r2SCAN+rVV10 predicts that InGa6P7 [No. 160] (-1% isotropic strain within the (0001) plane) has a V/N of 20.5 Å³/atom.

rigid-ion Morse (force field) gives alpha-PbO2-type germanium dioxide (strained +1.8% in shear between [001] and [010]) (remark: without LO-TO splitting) a highest phonon wavenumber at q = 0 (without LO–TO splitting) of 939 cm-1. In experiments on unstrained GeO2 (rutile-type, P42/mnm), the highest zone-centre phonon is 873 cm⁻¹ (300 K, micro-Raman spectroscopy).

LDA gives CoTlSi [No. 11] (remark: without LO-TO splitting) a highest phonon wavenumber at q = 0 (without LO–TO splitting) of 416 cm-1.

PBEsol gives TaNb2Mo5 [I4/mmm] (-1.5% biaxial strain in the (001) plane) a calculated band gap of 0.00 eV.

WC predicts that Mg2Hg4Se5Te [No. 156] (keeping the Mg2Cd4Se5Te lattice) has a calculated band gap of 0.00 eV.

r2SCAN predicts that Sn2HfSiO8 [Cmm2] has an electron band mass of 0.34 m_e.

HSE06 gives W2Ni [No. 140] a DOS near EF (about ±0.4 eV) of 0.672 states/eV per atom.

SevenNet-l3i5 (machine-learned potential) gives CaMgIn2 [No. 225] (remark: without LO-TO splitting) a highest phonon wavenumber at q = 0 (without LO–TO splitting) of 164 cm-1.